First-principles data

MACE-MPA-0 (machine-learned potential) run on CsNaCd2P2 (P4mm) finished: formation enthalpy = -0.29 eV per atom
r²SCAN run on CdGa4Bi4Se (No. 160), at 4 GPa finished: V/N = 29.1 Å3/atom
r²SCAN run on Rb2KCu3P2 (No. 166) finished: median ħω of optical transitions = 3.934 eV
HSE06+D3(BJ) run on ZrTiVTe6 (Cm) (remark: not the ground state) finished: V/N = 26.3 Å3/atom
r²SCAN run on Hf2OCl5 (No. 139) finished: ρ_calc = 4.179 g cm⁻³, average nearest-neighbour interatomic distance = 2.287 Å, a-axis lattice constant = 6.999 Å, unit-cell edge length c = 8.925 Å, average Cl-site bond length (2 nearest neighbors) = 2.501 Å
r²SCAN run on rubidium germanium chloride (RbGeCl3) (No. 38) finished: direction-averaged hole mass mh (harmonic mean) = 0.162 m0, relative energy E_rel (reference: R-3 structure) = -6.60 meV atom⁻¹
GGA-PBEsol run on TaNb4W5 (P4/mmm) (remark: without LO-TO splitting) finished: ω_max(Γ) = 264 1/cm
GGA-PBEsol run on AlGa2N3 (No. 36), -3% [001] uniaxial strain finished: calculated band gap = 2.65 eV; vs experiment: AlGa2N3 (alloy, P63mc): band gap = 4.09 eV (film, photoluminescence peak)